HP1-SiS2 (P21/c), at 4 GPa by rVV10 -> mean atomic volume 20.2 Å3/atom [measured: SiS2 (I-42d) at ambient pressure: volume = 21.34 Å³/atom (diffraction)]
CdGa4Bi4Se (R3m) by PET-OMAD-S (machine-learned potential) -> mean atomic volume 31.0 Å3/atom
TiSnS3Se (Pm), at 8 GPa by r2SCAN+D3(BJ) -> mean atomic volume 19.1 Å3/atom
CsSr2O6I (R-3, No. 148) by r²SCAN -> mean atomic volume 17.9 Å3/atom
V6PtCd (Pm-3, No. 200) by MACE-MPA-0 (machine-learned potential) -> mean atomic volume 14.6 Å3/atom
Fe4PtNi (Cmmm, No. 65) by HSE -> mean atomic volume 13.0 Å3/atom
Rb2KAu3Bi2 (R-3m, No. 166), at 3 GPa by HSE -> mean atomic volume 30.4 Å3/atom
YCuAu4 (R3m) by PET-MAD-S 1.6 (machine-learned potential) -> mean atomic volume 18.6 Å3/atom
zinc-blende BeS, -0.5% equibiaxial strain in (111) by WC -> mean atomic volume 14.2 Å3/atom
CoIrGe2 (Pmn2_1, No. 31), uniaxially strained by +2% along [010] by HSE (remark: doubtful: it relaxed to a cell whose proportions differ from the given one's by over 8%) -> mean atomic volume 14.0 Å3/atom
HfNb2Si2C5 (R3m) by PET-OMat-S (machine-learned potential) -> mean atomic volume 13.2 Å3/atom
CuZn2Ga (P4/mmm, No. 123) by WC -> mean atomic volume 14.2 Å3/atom
La2SnSe (R-3m, No. 166) by PET-OMat-S (machine-learned potential) -> mean atomic volume 32.2 Å3/atom
cubic pyrochlore Ca2Ta2O7, uniaxially strained by -4.5% along [111] by WC -> mean atomic volume 12.6 Å3/atom [measured: unstrained Ca2Ta2O7 (Fd-3m): volume = 12.67 Å³/atom (diffraction)]
ordered Mg0.4Zn0.6Se0.8Te0.2 (R3m, No. 160), uniaxially strained by -3.6% along [1-100] by HSE -> mean atomic volume 25.3 Å3/atom
VNbMoP3 (R3, No. 146), -1.6% equibiaxial strain in (0001) by r²SCAN -> mean atomic volume 14.3 Å3/atom